ordered LaAl<sub>0.5</sub>Ga<sub>0.5</sub> (Cmcm, No. 63) was studied in PET-OMAD-S (machine-learned potential), where its E<sub>form</sub> equals -0.56 eV/atom.
Within r²SCAN, intermetallic Fe<sub>2</sub>AlCd<sub>11</sub> (Cm, No. 8) is found to have an average bond length from Al to its 11 closest atoms of 3.040 Å and an average bond length from Cd to its 11 closest atoms of 3.059 Å.
The point defect In<sub>Zr</sub> in ZrGe<sub>2</sub>N<sub>4</sub> (Cc, No. 9) (with 16.7% indium) was studied in HSE06, where its theoretical largest energy gap near the Fermi level equals 1.547 eV, its theoretical HOMO-LUMO gap equals 1.547 eV, its net magnetic moment of the simulation cell (spin only) equals 1 μB and its largest on-site spin moment equals 0.599 μB.
Al substituting for C (site 1 of 3) in GeSi12C3 (Cm) (1 in 6) was studied in v2-sregTM, where its density of electronic states g(E) within roughly 0.4 eV on either side of the Fermi level equals 0.136 states/eV per atom.
Within GGA-PBEsol, the (010) facet of yttrium scandium indium nitride YScIn<sub>2</sub>N<sub>4</sub> (P2<sub>1</sub>/m, No. 11) (film thickness 5.0 Å) is found to have an E<sub>vac</sub> − E<sub>CBM</sub> of 3.31 eV.
The (100) facet of barium zirconium nitride BaZrN<sub>2</sub> (P4/nmm, No. 129) (film thickness 4.1 Å) was studied in GW (G₀W₀@r2SCAN), where its theoretical E<sub>gap</sub> equals 2.51 eV. Experimentally, bulk BaZrN2 (P4/nmm) has a band gap of 1.97 eV (polycrystal, optical absorption edge).
The point defect V<sub>Zr</sub><sup>0</sup> (site 2 of 3) in zirconium sulfide Zr<sub>5</sub>S<sub>8</sub> (R-3m, No. 166) (Zr-rich environment, 26 atoms per supercell) was studied in HSE06 (remark: doubtful: it includes the strain energy of another functional's geometry), where its defect formation enthalpy ΔH<sub>f</sub> equals 2.40 eV.
The (11-20) facet of yttrium selenide Y<sub>3</sub>Se<sub>2</sub> (R-3m, No. 166) (film thickness 7.8 Å) was studied in r²SCAN, where its average distance from each atom to its closest neighbor equals 2.795 Å, its slab thickness d between the centres of the outermost atoms equals 6.258 Å and its minimum nearest-neighbour distance equals 2.731 Å.
Within r²SCAN, a neutral Ge-on-Rh antisite in YRhGe (Pnma) (24-atom cell, from the pure elements) is found to have a defect formation enthalpy ΔH<sub>f</sub> of 1.61 eV.
Within r²SCAN, the point defect V<sub>Hf</sub><sup>0</sup> (site 3 of 3) in Hf<sub>3</sub>TaS<sub>7</sub>Se (P3m1, No. 156) (36-atom cell, chemical potentials of the pure elements) (remark: doubtful: it includes the strain energy of another functional's geometry) is found to have a defect formation enthalpy ΔH<sub>f</sub> of 7.60 eV.
Within HSE06, Ba<sub>4</sub>Sr<sub>2</sub>N<sub>3</sub>H<sub>3</sub> (C2/m, No. 12) is found to have a Debye temperature Θ<sub>D</sub> from the average sound velocity of 242.0 K.
Within MS-B86bl, a neutral Al-on-Ir antisite in SrTaIr2Al (I-4m2) (25-atom cell) is found to have a density of electronic states g(E) within roughly 0.4 eV on either side of the Fermi level of 0.701 states/eV per atom.